Formula	Symmetry	System	Theory	Remark	Computed electronic band gap [eV]	expt.
Cs2SbBr6	R-3m, no. 166	-	HSE06	-	0.0	-
Al2MgTe4	I-4, no. 82	-	HSE06	-	2.9	-
InScCu2S4	I-42m, no. 121	-	HSE06	-	2.2	-
Cs2PdBr4	Cmce	no spin	r²SCAN+rVV10	-	0.9	-
monoclinic Berthollet's salt	-	-	HSE06+D3	-	7.3	band gap = 8.0 eV (reflection and photoemission yield spectra)
LaBiOSe2	P4/nmm	-	HSE06+D3	-	0.9	-
Mg4Li2GeAs2	P-3m1, no. 164	-	HSE06	-	1.0	-
thallium(III) oxyfluoride	Fddd, no. 70	-	HSE06	-	0.7	-
PbLa2Se4	I-42d	-	DD-r²SCANH with spin-orbit coupling	-	2.4	PbLa2Se4 (I-43d): band gap = 1.26 eV (p-type)
FeZnCu4Ge2S8	Amm2, no. 38	-	r2SCAN	-	0.9	-
NiSnO6H6	R3, no. 146	-	r²SCAN+U+rVV10	-	3.7	-
MgF2·3H2O	C2/m, no. 12	-	GW (G₀W₀@r²SCAN)	-	10.2	-
dibarium silicate	P-3m1, no. 164	-	PBE	-	3.9	-
Hf4AsTe3	P-6m2	-	r2SCAN	-	0.0	-
KLi6AsSe2	P4/nmm	-	HSE06	-	2.4	-
NbSeSCl2	C2/m	-	HSE06	-	2.0	-
BaNi2P4	Immm	-	r2SCAN	-	0.0	-
LISe	R-3m, no. 166	-	GW (G₀W₀@r²SCAN)	-	2.0	LiInSe2 (Pna21): band gap = 2.85 eV
caesium hexafluoroantimonate	R-3, no. 148	-	r²SCANh	-	7.7	-
Tl4Ho5	P63/mcm, no. 193	-	PBE	4f levels left out	0.0	-
Si3PH6	I213, no. 199	-	DD-r²SCANH	-	8.2	-
MoTiBr2Cl4	C2/m, no. 12	-	r²SCAN+U+rVV10	-	1.6	-
trilithium vanadate	I-42m, no. 121	-	G0W0 with spin-orbit coupling	-	6.9	Li3VO4 (Pmn21): optical gap = 3.87 eV (single crystal, UV-visible transmission edge)
Pt3Cs2Se5	R-3m, no. 166	-	HSEsol	-	1.9	-